{"compound": "HfTiRh6", "space_group": "P4/mmm", "system": "neutral Ti-on-Hf antisite, 32-atom cell", "method": "SOGGA11", "DOS within ~0.4 eV of EF [states/eV per atom]": 0.929}
{"compound": "hexagonal YGaO3", "space_group": "P63cm", "system": "Nb substituting for Ga, 1 in 6", "method": "DFT-r2SCAN", "substitutional energy [eV]": -0.06}
{"compound": "MgHgZn2Se2S2", "space_group": "Cm", "method": "OFR2", "ΔEf [eV per atom]": -0.79}
{"compound": "RhCo4Ru3", "space_group": "Pmm2", "method": "DFT-r2SCAN", "DOS within ~0.4 eV of EF [states/eV per atom]": 1.041, "spin polarisation in the vicinity of the Fermi level [%]": -17.40, "largest atomic spin magnetic moment [μB]": 1.960, "ΔE_mix vs. Pmm2 Ru3Rh5 and Pmm2 Ru3Co5 [meV per atom]": 11.95}
{"compound": "CuAuZr", "space_group": "P-6m2", "system": "(11-20)-oriented surface, thickness t = 13.4 Å", "method": "MS1", "DOS within ~0.2 eV of EF [states/eV per atom]": 0.811}
{"compound": "Hg2Cd3S4Se", "space_group": "I-4m2", "system": "(100)-oriented surface, thickness t = 4.2 Å", "method": "DFT-PBEsol", "electron affinity [eV]": 4.06}
{"compound": "Sr2SbSnP", "space_group": "P21/m", "system": "(010)-oriented surface, thickness t = 17.6 Å", "method": "optB88-vdW", "electron affinity [eV]": 3.57}
{"compound": "Pt4V", "space_group": "I4/m", "system": "(110)-oriented surface, thickness t = 4.3 Å", "method": "rMS-RPBEl", "DOS within ~0.2 eV of EF [states/eV per atom]": 1.514}
{"compound": "orthorhombic RuB2", "system": "(100)-oriented surface, thickness t = 7.1 Å", "method": "MACE-MPA-0 (machine-learned potential)", "γ_surf [J/m2]": 2.41}
{"compound": "AlInCr4C2", "space_group": "P-6m2", "system": "(11-20)-oriented surface, thickness t = 7.2 Å", "method": "BEEF-vdW", "remark": "doubtful", "net magnetic moment μ [Bohr magnetons per atom]": 0.47}
{"compound": "RuPt14Pd", "space_group": "P4/mmm", "method": "DFT-PBEsol", "DOS within ~0.4 eV of EF [states/eV per atom]": 1.464}
{"compound": "Ir3YB2", "space_group": "P6/mmm", "system": "sulfur substitutional on boron, 1 of 12 replaced", "method": "DFT-PBEsol", "substitutional energy [eV]": 1.19}
{"compound": "CuGa2AsSe2", "space_group": "Cmc21", "system": "(010) surface, 6.8 Å film", "method": "DFT-PBEsol", "γ_surf [J/m2]": 0.29}
{"compound": "3R-TaSe2", "system": "indium substitutional on tantalum, 8.33% In doping", "method": "r2SCAN+D3(BJ)", "remark": "doubtful: the cells may differ in a second way, such as a distortion that only some of them made, so their differences needn't come from the stated change", "DOS within ~0.4 eV of EF [states/eV per atom]": 0.461}
{"compound": "LaSb2O4I", "space_group": "P4/mmm", "method": "DFT-HSE06", "volume [Å³/atom]": 18.2}
{"compound": "Heusler MnRu2Ga", "space_group": "Fm-3m", "system": "(110) surface, 8.4 Å film", "method": "DFT-r2SCAN", "remark": "not the ground state; doubtful", "γ_surf [J/m2]": 2.34}
{"compound": "Cu2MgSiS2Te2", "space_group": "Fmm2", "method": "MACE-MPA-0 (machine-learned potential)", "Debye temperature from elastic constants [K]": 239.0}
{"compound": "ordered Ti5Ge1.5Si1.5", "space_group": "P-62m", "system": "gallium substitutional on silicon, 1 of 6 replaced", "method": "DFT-HSE06", "DOS within ~0.4 eV of EF [states/eV per atom]": 0.422}
{"compound": "BaI4", "space_group": "P-1", "method": "DFT-r2SCAN", "volume [Å³/atom]": 48.1}
{"compound": "Al2Cu2PtRhTi2", "space_group": "P-4m2", "method": "AM05", "DOS within ~0.4 eV of EF [states/eV per atom]": 0.562}
{"compound": "CoYGe", "space_group": "P4/nmm", "system": "zirconium substitutional on yttrium, 1 of 8 replaced", "method": "DFT-PBEsol", "DOS within ~0.4 eV of EF [states/eV per atom]": 0.909}
{"compound": "Al2Ga5InP8", "space_group": "Pm", "system": "neutral indium-on-phosphorus antisite (site 6 of 8), supercell size: 32 atoms, reference: pure elements", "method": "DFT (LDA)", "remark": "doubtful: it includes the strain energy of another functional's geometry", "defect formation enthalpy ΔHf [eV]": 3.06}
{"compound": "Pb4O2SBr2", "space_group": "C2/m", "method": "DFT (LDA)", "calculated smallest valence-to-conduction band gap at the same k-point [eV]": 1.642}
{"compound": "Al3Ru6WTi2", "space_group": "P-3m1", "method": "SCAN+rVV10", "DOS within ~0.4 eV of EF [states/eV per atom]": 0.487}
{"compound": "PdPtTe2Se2", "space_group": "P21/c", "system": "(010)-oriented surface, thickness t = 9.8 Å", "method": "DFT-PBEsol", "vacuum work function [eV]": 4.82}
{"compound": "Pt8Ir", "space_group": "I4/mmm", "system": "(001)-oriented surface, thickness t = 7.8 Å", "method": "r2SCAN+SOC", "vacuum work function [eV]": 5.67}
{"compound": "Sn2Ga3PtCa3", "space_group": "P31m", "system": "bismuth substitutional on tin, 1 of 6 replaced", "method": "DFT-r2SCAN", "substitutional energy [eV]": -0.35}
{"compound": "Ag2In2Sn", "space_group": "P4/mbm", "method": "DFT-r2SCAN", "ΔEf [eV per atom]": 0.09}
{"compound": "Pb2Sn2S3Te", "space_group": "P-1", "system": "neutral S vacancy (next to 2 Pb and 4 Sn), 32-atom cell, from the pure elements", "method": "BEEF-vdW", "remark": "doubtful: it includes the strain energy of another functional's geometry", "defect formation enthalpy ΔHf [eV]": 2.24}
{"compound": "RhCs2F4Cl2", "space_group": "I4/mmm", "system": "(100)-oriented surface, thickness t = 13.8 Å", "method": "DFT-PBEsol", "vacuum work function [eV]": 6.22}
{"compound": "NaCl-type MnN", "method": "DFT-r2SCAN", "remark": "not the ground state", "DOS within ~0.4 eV of EF [states/eV per atom]": 0.390, "spin polarisation in the vicinity of the Fermi level [%]": 40.49, "largest atomic spin magnetic moment [μB]": 3.482, "measured": "MnN (theta-MnN, tetragonally distorted NaCl type, I4/mmm): ordered moment 3.3 μB (for Mn, 300 K, neutron powder diffraction)"}
{"compound": "AlGaPSb", "space_group": "Cm", "system": "(010)-oriented surface, thickness t = 4.1 Å", "method": "DFT-HSE06", "average nearest-neighbor distance ⟨dNN⟩ [Å]": 2.374, "vertical distance between the film's topmost and bottommost nuclei [Å]": 3.385, "smallest interatomic separation [Å]": 2.290}